First-principles data

PbBi2MgO8 (P2) / HSE06 / theoretical Eg (direct): 1.11 eV
chalcopyrite BeCN2 / HSE06 / theoretical Eg (direct): 5.18 eV
CsPaSe3 (P63/mmc) / HSEsol / theoretical Eg (direct): 1.46 eV / D_calc: 5.69 g/cm^3 / energy relative to the most stable decomposition products: -32 meV/atom
aluminum arsenate (P-62c) / HSE06 / theoretical Eg (direct): 5.82 eV
Mg2O(CN2) (P4/mmm) / r²SCAN+rVV10 / theoretical Eg (direct): 4.46 eV
Lu2O3 (Ia-3), no spin / r²SCAN / theoretical Eg (direct): 4.10 eV; vs measured: Lu2O3 (Ia-3): band gap 5.5 eV (optical edge)
PdTiO4 (P2/c) / r²SCANh / theoretical Eg (direct): 1.76 eV / bandgap calculated with spin–orbit coupling (SOC): 1.57 eV / D_calc: 5.88 g/cm^3 / energy relative to the most stable decomposition products: 58 meV/atom
BaLa2Se4 (I-42d) / r²SCAN / theoretical Eg (direct): 2.22 eV
Ge2As2Te5 (P-3m1) / r²SCAN+D4 / theoretical Eg (direct): 0.41 eV
Sr2HfS4 (Pbam) / HSE06 / theoretical Eg (direct): 2.39 eV
Hg2CdTe2S (Cmc21) / HSE06 / theoretical Eg (direct): 0.66 eV / bandgap calculated with spin–orbit coupling (SOC): 0.47 eV
Ba3IrO6 (P21/c) / HSE06 / theoretical Eg (direct): 2.07 eV
bismuth chromite (R3c) / HSE06 / theoretical Eg (direct): 3.70 eV
Ag2CdGeS4 (Pmn21) / HSE06 / theoretical Eg (direct): 1.76 eV; vs measured: Ag2CdGeS4 (Pna21): band gap 2.32 eV (UV/vis/NIR diffuse reflectance)
BaSr5O6 (C2/m) / HSE06 / theoretical Eg (direct): 4.44 eV
Ti2SnO6 (Pbcn) / r²SCAN+rVV10 / theoretical Eg (direct): 3.25 eV